Calculated properties

compound  symmetry  case  lab value  functional  mean atomic volume [Å^3/atom]
Ti2HgN2  P4mm  at 5 GPa  -  AM05  15.0
LiPb  P4/mmm  -  LiPb (R-3m): volume = 22.21 Å³/atom (diffraction)  LDA  20.8
SrTi2ZrO6  P4/mmm  at 12 GPa  -  PBE  11.1
Pb2HfNbO6  P4/mmm  -  -  PBEsol  13.6
RbMg4ScAs4  P2/m  +2% biaxial strain in the (001) plane  -  PET-OMat-S (machine-learned potential)  24.9
GaAl2P3  P3m1  -  -  GFN1-xTB (tight binding)  21.8
ZrMoN2  R-3m  -  -  MACE-MPA-0 (machine-learned potential)  11.3
RbLuPI  R3m  at 4 GPa  -  revPBE  30.8
Mn2PtNi5  Cmmm  +2% uniaxial strain along [100]  -  PBEsol  11.5
covellite CuS  P63/mmc  -  volume = 16.82 Å³/atom (55 K, diffraction)  LDA  15.9
PtBiSb  R3  -1% biaxial strain in the (0001) plane  -  PET-MAD-S 1.6 (machine-learned potential)  24.1
MoAl5  P6_322  -  volume = 15.43 Å³/atom (diffraction)  PET-MAD-S 1.6 (machine-learned potential)  15.1
Sn3PO4F3  R3  +1% biaxial strain in the (0001) plane  unstrained Sn3PO4F3 (R3): volume = 17.34 Å³/atom (diffraction)  PET-OMat-S (machine-learned potential)  19.2
Be3Ga  P-6m2  -  -  PBEsol  11.0
HfZrO4  Pc  +2.25% biaxial strain in the (010) plane  -  PBE  11.8
CsCl-type LiCl  -  -  LiCl (Fm-3m): volume = 17.00 Å³/atom (diffraction)  rev-vdW-DF2  17.3
Pb2SSe  Pmm2  -  -  PBE  28.8
skutterudite-type NiSb3  -  -  -  revPBE  25.2
CdF2  P42/mnm  +2.4% biaxial strain in the (001) plane  unstrained CdF2 (Fm-3m): volume = 13.03 Å³/atom (diffraction)  PET-MAD-S 1.6 (machine-learned potential)  15.6
MoB  I4_1/amd  +1% uniaxial strain along [100]  unstrained MoB (I41/amd): volume = 10.23 Å³/atom (diffraction)  PET-MAD-S 1.6 (machine-learned potential)  10.4
WMo  Cmmm  -4.5% biaxial strain in the (001) plane  -  revTPSS  14.9
Ga4Se3S  Cm  -  -  PET-OMat-S+D3(BJ) (machine-learned potential)  23.7
Li2SrGa2  I4/mmm  +1% biaxial strain in the (001) plane  -  SCAN  22.3
GaAlAsP  Pm  -1.5% uniaxial strain along [010]  -  PET-MAD-S 1.6 (machine-learned potential)  21.4
CdZnSSe  P3m1  -  -  PBE  24.8
Ge2Si3  R-3m  -  -  PBE  21.6
wurtzite InN  -  -3% biaxial strain in the (10-10) plane  unstrained InN (P63mc): volume = 15.39 Å³/atom (diffraction)  r2SCAN  15.1
Sn3Ge7  R3m  +0.75% biaxial strain in the (0001) plane  -  PBE  27.9
TaWRu2  Pmmm  at 10 GPa  -  LDA  14.3
Mn2GaAlGe2  P4mm  -0.8% biaxial strain in the (110) plane  -  PBEsol  14.4
Co8GeN  P-42m  -  -  PBEsol  11.5
Pb4HfZrSn2O12  Amm2  -0.5% biaxial strain in the (100) plane  -  PET-OMAD-S (machine-learned potential)  13.9